Calculated properties

## InAlO₃ (R3c)
SevenNet-l3i5 (machine-learned potential) results
energy of formation: -2.23 eV per atom

## W₂Mo₃S₂Se₈ (Cm), 2D sheet, N = 2 layers
PET-MAD-S 1.6+D3(BJ) (machine-learned potential) results
cleavage energy: 0.49 J/m²

## D022 TaAl3 (I4/mmm), Au substituting for Al (site 1 of 2), 1 in 27
OFR2 results
density of states within about 0.4 eV of the Fermi level: 0.245 states/eV per atom

## Rb₂CaCl₂I₂ (I4/mmm), (100) facet, film thickness 8.0 Å
HSEsol results
computed smallest direct gap: 4.413 eV

## trirutile-type magnesium ditantalate, substitutional Sb on the Ta site, sublattice concentration 1/8
HISS results
computed widest gap near the Fermi level: 5.456 eV
computed gap between filled and empty levels: 5.456 eV
experiment: undoped MgTa2O6 (P42/mnm): band gap 4.28 eV (absorption edge in optical transmission)

## Y2Se3S (P1)
SevenNet-0+D3(BJ) (machine-learned potential) results
volume: 25.1 Å³ per atom

## Ga₄AlAsSb₄ (R3m), substitutional In on the Al site, sublattice concentration 1/4
hybrid DFT (HSE06) results
substitution energy: 0.31 eV

## Tl₅BiTe₄ (C2/m)
r²SCAN+SOC results
remark: doubtful: the gap is so narrow that the bands may be inverted
hole mass (harmonic mean over directions): 0.253 m_e

## HfPd4Al3 (R-3m), Nb substituting for Hf, 1 in 4
r²SCAN+rVV10 results
substitution energy: 1.38 eV

## YAgSTe (P2₁)
DFT (r2SCAN) results
energy of formation: -1.32 eV per atom

## europium dicarbide (I4/mmm), (100) facet, film thickness 5.7 Å
hybrid DFT (HSE06) results
density of states within about 0.2 eV of the Fermi level: 0.284 states/eV per atom
spin polarisation near the Fermi level: 60.22 %
largest spin moment on one atom: 6.846 μB

## LuPtAl (Pnma)
DFT (r2SCAN) results
energy of formation: -1.26 eV per atom

## AlNbC₂ (R-3m), (11-20) facet, film thickness 6.2 Å
hybrid DFT (HSE06) results
electron affinity: 4.13 eV

## Hf2TiMo3N6 (P1), neutral Hf vacancy (site 1 of 2), 36-atom cell, from the pure elements
hybrid DFT (HSE06) results
remark: doubtful: it includes the strain energy of another functional's geometry
defect formation energy: 4.47 eV

## CdZn4Te5 (Cm), (010) surface, 6.5 Å film
DFT (r2SCAN) results
ionization potential: 5.47 eV

## ScZrSnC (P-6m2), (11-20) facet, film thickness 6.7 Å
r²SCAN+D3(BJ)-ATM results
computed band gap: 0.00 eV

## CaAgF3 (R3c)
HISS results
computed band gap: 5.31 eV

## Na₇PbLi₈S₈ (Cm), pair in the middle configuration
PBEsol0 results
remark: doubtful: it includes the strain energy of another functional's geometry
interaction energy of the pair (negative for attraction): -0.784 eV

## FrK₂As (Fm-3m)
mBEEF results
remark: doubtful: it includes the strain energy of another functional's geometry
energy of formation: -0.32 eV per atom

## Co₂NiCu₂ (I4mm), (110) facet, film thickness 3.5 Å
DFT (r2SCAN) results
density of states within about 0.2 eV of the Fermi level: 0.701 states/eV per atom
spin polarisation near the Fermi level: -54.31 %
largest spin moment on one atom: 1.998 μB

## Ta2Nb5 (R-3m), (0001) surface, 6.6 Å film
r²SCAN+SOC results
work function: 3.78 eV

## AgCo₂NiF₈ (Cmmm)
SevenNet-0 (machine-learned potential) results
remark: not the ground state
shear modulus (Hill average): 19.15 GPa
Young's modulus (Hill average): 53.48 GPa
Poisson's ratio (Hill average): 0.396
longitudinal speed of sound in a polycrystal: 4.858 km/s
transverse speed of sound in a polycrystal: 2.013 km/s
elastic Debye temperature: 290.0 K

## Sc₄PdCu₂Ga (R-3m), (10-10) facet, film thickness 5.3 Å
hybrid DFT (HSE06) results
work function: 3.39 eV

## KOsOBr₄ (C2/m)
rVV10 results
lowest optical phonon at the zone centre (negative if imaginary): 71.10 cm⁻¹